Computed values

r2SCAN run on hP16-tungsten triboride (112̄2) surface (P6₃/mmc) finished: electron work function = 4.83 eV
HSEsol run on Mg₂CdTe₃ (Cc) finished: enthalpy of formation = -0.86 eV per atom
derived from a search for surface states (r²SCAN) run on TmAgSe2 (P212121) (remark: may differ on a face or cut of like energy; 4f levels left out) finished: bulk bandgap retention at the surface with a semilocal functional = 100 %
r2SCAN run on TaVC₂ (R3̄m) finished: net magnetization = 0.00 μB/atom
PBEsol run on LiMg2Hf2TaN6 (Fddd) finished: net magnetization = 0.00 μB/atom
r2SCAN run on SrCa₄Ni₁₈ (R3m) finished: modulus of rigidity (G) = 41 GPa, tensile modulus = 104 GPa
r2SCAN run on InAs₃O₆ (P1̄) finished: enthalpy of formation = -1.37 eV per atom
a learned potential, on slabs that it relaxed and DFT didn't run on KTlLa₄O₄Te₃ (Cmmm) finished: weighted surface energy ⟨γ⟩ from the Wulff construction (slabs optimised with an ML potential, not with DFT) = 0.39 J m⁻², percentage area of the dominant form in the equilibrium habit, from slabs optimised with a machine-learned interatomic potential and not DFT = 63 %, Wulff shape flatness (MLIP-relaxed slabs, no DFT relaxation) = 4.43, Wulff shape elongation (MLIP-relaxed slabs, no DFT relaxation) = 1.02, sphericity of the equilibrium crystal shape from slabs relaxed with a machine-learning potential rather than DFT = 0.66
r2SCAN run on Sc₅Ir₄Ga (201) surface (P4/m) finished: surface energy per unit area = 1.85 J m⁻²
RPBE run on CuPdO2 (Pmmm), (401) surface finished: COOH adsorption energy (RPBE) = -1.12 eV
r2SCAN run on La₂Th₂UO₁₀ (R3̄m) finished: B_0 = 174 GPa
DD-r²SCANH with spin-orbit coupling run on Na₃Ba₂Th₃F₁₈ (Cm) finished: calculated VBM–CBM gap = 3.73 eV
r2SCAN run on barium hexagallate (101̄0) surface (P6₃mc) finished: surface energy per unit area = 1.67 J m⁻²
r2SCAN run on Al2WO6 (P42/mnm) finished: enthalpy of formation = -2.85 eV per atom
PBEsol run on LiPt₂Be (331) surface (Fm3̄m) finished: electron work function = 4.12 eV
r2SCAN run on RbZn₂VMoO₈ (R3) finished: modulus of rigidity (G) = 21 GPa, tensile modulus = 52 GPa
r2SCAN run on Hf₂PtN (130) surface (Cmcm) finished: electron work function = 3.81 eV
r2SCAN run on Ba₃HfO₅ (001) surface (P4/mmm) finished: surface energy per unit area = 0.54 J m⁻²
the study of a defect (r²SCAN+rVV10, against HSE06's band edges) run on ordered InSe₀.₂₅S₀.₇₅ (Pmn2₁), Cd_In center finished: formation energy of the defect with the Fermi level at mid-gap, under growth conditions that favour it = 0.28 eV
HSE06, as a correction to r²SCAN+rVV10 run on Cs₃Li₂CuSeS₂ (100) surface (P2₁/m) finished: HSE06 depth of the valence band maximum below the vacuum level = 2.83 eV, E_vac − E_CBM (HSE06, most stable face) = -0.31 eV
HSE06 run on ordered Sc₀.₂₅Al₀.₇₅N (Pm3̄m) finished: calculated smallest direct gap = 3.40 eV, mass density = 4.14 g cm⁻³, formation energy ΔE_cp relative to the most competing phases = 283 meV/atom
r²SCAN+rVV10 run on Ga₇As₅Se₃ (P2₁3) finished: area-weighted mean surface energy from the Wulff construction = 0.72 J m⁻², area fraction of the dominant facet family in the Wulff shape = 99 %, flatness of the equilibrium crystal habit = 1, elongation of the Wulff shape = 1, ECS sphericity = 0.91, formation energy of a 5-nanometer particle = -0.375 eV per atom
r2SCAN run on MnTa₁₅O₄₁ (C2) finished: V/N = 13.9 Å³ per atom
HSE06 run on Ca₃PbSn₄O₁₂ (Pm) finished: calculated VBM–CBM gap = 2.97 eV
r2SCAN run on Li₂PdGeO₄ (001) surface (Pnnm) finished: surface energy per unit area = 0.72 J m⁻²
r2SCAN run on ZrTiGeSi3 (Pmma) finished: mass density = 5.17 g cm⁻³, formation energy ΔE_cp relative to the most competing phases = 35 meV/atom, energy of cohesion = 5.27 eV per atom, DOS at the Fermi level = 0.25 per eV per atom
HSE06 run on Sn3GeO8 (C2/c) finished: calculated smallest direct gap = 3.25 eV, calculated fundamental gap including spin–orbit effects = 3.26 eV
r2SCAN run on Ca2NiAu (P-1), (001) surface, no spin finished: electron work function = 2.52 eV
HSE06 with spin-orbit coupling where it matters, over all directions run on Li₂GdScNb₂₀O₃₂ (P1), carriers: electrons (remark: without spin-orbit coupling) finished: CBM effective mass = 5.67 m_e
r²SCANh run on Ac4PoTe5 (Pmc21) finished: enthalpy of formation = -1.96 eV per atom
r²SCAN+rVV10 run on NiAsSe (Pmn21) finished: V/N = 16.9 Å³ per atom [lab value: NiAsSe (P213): volume = 16.66 Å³/atom (diffraction)]
r²SCAN+rVV10 run on Ba₄₀NbGeBi₁₄O₁₆ (I4/mmm) finished: B_0 = 40 GPa